## Ru2IrNi2Al5 (space group P4mm), (110) surface, 8.4 Å film
PBEsol results
work function: 4.88 eV

## AgAlCo(110) slab (space group I4mm), 8.2 Å slab
PBEsol results
work function: 4.70 eV

## HfS2TaTe2, v_Te^0 in a sheet, cell size N_atoms = 36
PBE results
work function: 4.64 eV

## AgCo(11-20) slab (space group P-6m2), 4.0 Å slab
PBE results
work function: 4.15 eV

## N2TiZr(11-20) slab (space group R-3m), 9.3 Å slab
r2SCAN results
work function: 2.58 eV

## hcp Ti(0001) slab, 6.8 Å slab
PBE results
work function: 4.55 eV
experimental value: work function = 4.45 eV ((0001) face)

## NbSe2 (space group P63/mmc), sheet, 4 layers
PBE results
work function: 5.57 eV
experimental value: NbSe2 (P63/mmc): work function = 5.9 eV

## Ge2NiPd(100) slab (space group Pmn21), 7.1 Å slab
RPBE results
work function: 4.34 eV

## CoNiAl2 (space group P4/mmm), (110) surface, 8.0 Å film
PBEsol results
work function: 4.89 eV

## CNTi2(11-20) slab (space group R-3m), 6.1 Å slab
WC results
work function: 3.37 eV

## CrHfN3Ti(010) slab (space group Imm2), 8.6 Å slab
optB88-vdW results
work function: 3.10 eV

## AsFeLi(100) slab (space group P4/nmm), 3.8 Å slab
revPBE results
work function: 3.86 eV